formula  symmetry  experimental value  method  remark  result
monoclinic Hf3C2O  No. 12  -  the RPA on formation and cohesion (on r2SCAN's orbitals)  -  compound formation energy from RPA total energies -1.64 eV per atom; cohesive energy E_coh from ACFDT-RPA 7.59 eV per atom
rhombohedral Zr3NbC4  No. 166  -  r2SCAN, harmonic  -  softest optical mode frequency at the Γ point (r2SCAN, negative for an unstable mode) 113 cm-1; r2SCAN maximum zone-center phonon frequency without the nonanalytic correction 685 cm-1; min. cell-doubling phonon freq. (r2SCAN, imaginary as negative) 76 cm-1; r²SCAN minimum phonon frequency (negative if imaginary, otherwise set to 0) 0 cm-1; ω_max (r2SCAN) 685 cm-1; mode-averaged phonon frequency ω_avg from the r2SCAN meta-GGA 375 cm-1
tetragonal Mg3Hg2Se5  No. 119  -  derived from a search for surface states (r2SCAN+rVV10)  -  fraction of the bulk semilocal band gap retained at the surface 100 %
orthorhombic Y2GaSe  No. 63  -  r2SCAN meta-GGA  -  B_0 78 GPa
orthorhombic Ba2ZnAs2  No. 72  -  r2SCAN meta-GGA  -  G 22 GPa; elastic modulus (E) 55 GPa
monoclinic ZnZrNb2O8  No. 3  -  HSE06 hybrid DFT  -  calculated bandgap energy 4.8 eV
tetragonal Li7VAs4  No. 137  -  r2SCAN meta-GGA  -  B_0 40 GPa
tetragonal UNi8  No. 139  -  r2SCAN meta-GGA  -  crystallographic density D_x 11.21 g cm⁻³; energy above the lowest-energy combination of other phases 54 meV per atom; atomisation energy per atom 4.83 eV per atom; DOS at E_F 0.59 per eV per atom
dysprosium chromate(V) zircon  -  volume = 13.34 Å³/atom (diffraction)  r2SCAN+U  -  average volume per atom 13 A^3/atom
monoclinic Cd2Zn2Te3Se  No. 5  -  r2SCAN meta-GGA  -  ε_∞ (r2SCAN) 7.46
tetragonal La4Pd3Bi8(001) surface  No. 115  -  r2SCAN+rVV10  -  surface energy σ 0.8 J m-2
tetragonal BaSrZrSnO6(100) surface  No. 129  -  r2SCAN+rVV10  -  surface energy σ 1.6 J m-2
tetragonal Ta3Ge(120) surface  No. 86  -  DFT (PBEsol)  -  surface energy σ 2.5 J m-2
wulfenite (PbMoO4)  I41/a  -  HSE06 with spin-orbit coupling where it matters, over all directions  -  CBM effective mass 1.11 m0
orthorhombic LiNdSn2O6  No. 26  -  HSE06 hybrid DFT  4f levels left out  calculated min. direct gap 4.06 eV
Cu3TaTe4  P-43m  -  r2SCAN+rVV10  -  average volume per atom 26 A^3/atom
triclinic Ba15CrP48  No. 1  -  r2SCAN+rVV10  -  average volume per atom 25 A^3/atom
hexagonal SrBe3O4  No. 190  -  r2SCAN+rVV10  -  crystallographic density D_x 3.67 g cm⁻³; energy above the lowest-energy combination of other phases -6 meV per atom; atomisation energy per atom 6.14 eV per atom
triclinic Ag2Te4O11  No. 2  -  a search for surface states (r2SCAN)  -  calculated electronic gap of the surface 1.82 eV
orthorhombic CaCdGa  No. 62  -  r2SCAN+rVV10  -  weighted surface energy of the Wulff shape 0.965 J m-2; dominant facet family's share of the equilibrium crystal shape (ECS) area 39 %; flatness of the equilibrium crystal shape 1.1; elongation of the Wulff shape 1.14; sphericity of the Wulff shape 0.94; 5 nm particle formation energy -0.291 eV per atom
monoclinic chromium tritelluride  No. 14  -  r2SCAN+rVV10  -  crystallographic density D_x 6.18 g cm⁻³; energy above the lowest-energy combination of other phases 2 meV per atom; atomisation energy per atom 3.10 eV per atom
tetragonal iron hemiboride(332) surface  No. 140  -  r2SCAN meta-GGA  -  surface energy σ 2.8 J m-2
rhombohedral Ta6Fe7  No. 160  -  r2SCAN meta-GGA  -  crystallographic density D_x 13.07 g cm⁻³; atomisation energy per atom 6.24 eV per atom; DOS at E_F 0.524 per eV per atom
cubic LiTl5O8  No. 216  -  HSE06 hybrid DFT  -  formation energy per atom -0.7 eV per atom